Computed values

## beta-Si3N4, started as P63/m
MS2 results
remark: doubtful: it includes the strain energy of another functional's geometry
ΔHf: -1.07 eV/atom
measured: formation enthalpy = -828 kJ/mol (powder, 298.15 K, fluorine combustion calorimetry)

## Pb2Sn8Se5Te5 (Cm, no. 8)
PET-MAD-S 1.6 (machine-learned potential) results
ΔHf: -0.40 eV/atom

## Au3In4 (I4/mmm)
PET-OMat-S (machine-learned potential) results
ΔHf: -0.12 eV/atom

## TiSnTe4 (titanium tin telluride) (P2/m, no. 10)
rev-vdW-DF2 results
ΔHf: -0.38 eV/atom

## HfVSi2 (hafnium vanadium silicide) (Pmn21, no. 31)
PET-OMat-S (machine-learned potential) results
ΔHf: -0.59 eV/atom

## Sr2HfZrO6 (strontium hafnium zirconium oxide) (I4/m, no. 87)
DFT (LDA) results
ΔHf: -3.86 eV/atom

## SiGe (P63mc, no. 186), started as P63mc
rVV10 results
remark: doubtful: it includes the strain energy of another functional's geometry
ΔHf: 0.05 eV/atom

## BiScO3 (bismuth scandium oxide) (Pm-3m, no. 221)
MACE-MPA-0 (machine-learned potential) results
ΔHf: -2.19 eV/atom

## YAlO3 (yttrium aluminum oxide) (R32, no. 155)
WC results
remark: doubtful: it includes the strain energy of another functional's geometry
ΔHf: -3.18 eV/atom
measured: YAlO3 (perovskite, Pnma): formation enthalpy = -1813.4 kJ/mol (298 K)

## intermetallic Ag2CuAl (I-4m2, no. 119)
DFT-PBEsol results
ΔHf: -0.08 eV/atom

## Sn3SSe5 (P3m1)
rev-vdW-DF2 results
ΔHf: -0.36 eV/atom

## BiSb3Sn4O14 (R-3m, no. 166)
MACE-MPA-0+D3(BJ) (machine-learned potential) results
ΔHf: -1.67 eV/atom

## Mg3Zn4O7 (magnesium zinc oxide) (R3m, no. 160), R3m order with 14% unlike pairs
SevenNet-l3i5 (machine-learned potential) results
ΔHf: -1.93 eV/atom

## RuCoTi2Si8 (ruthenium cobalt titanium silicide) (P2/m, no. 10)
DFT-PBE results
ΔHf: -0.35 eV/atom

## EuMnSiO4 (P212121, no. 19)
PBE+U results
ΔHf: -2.96 eV/atom

## Zr2HfSiO8 (I-4m2)
DFT-PBE results
ΔHf: -3.16 eV/atom

## InAlN2 (indium aluminum nitride) (P3m1, no. 156)
DFT-PBE results
remark: doubtful: it includes the strain energy of another functional's geometry
ΔHf: -0.50 eV/atom

## TiSiO4 (I-4, no. 82)
optB88-vdW results
remark: doubtful: it relaxed to a cell whose proportions differ from the given one's by over 8%
ΔHf: -2.98 eV/atom

## ZnSn2CdO4 (P4mm)
DFT-PBEsol results
remark: doubtful: it includes the strain energy of another functional's geometry
ΔHf: -1.20 eV/atom

## PbSiCSn (Pmm2)
DFT-PBE results
ΔHf: 0.39 eV/atom

## intermetallic MoMnNi2 (P4/mmm, no. 123)
DFT-PBE results
remark: not the ground state
ΔHf: 0.00 eV/atom

## Hf2TiMoSi4 (hafnium titanium molybdenum silicide) (Pmmm, no. 47)
DFT (LDA) results
remark: doubtful: it includes the strain energy of another functional's geometry
ΔHf: -0.42 eV/atom

## Al7As6Sb (I-4m2, no. 119)
PET-OMAD-S (machine-learned potential) results
ΔHf: -0.37 eV/atom

## ZrSi5Ge5C (Cm)
revPBE results
ΔHf: 0.09 eV/atom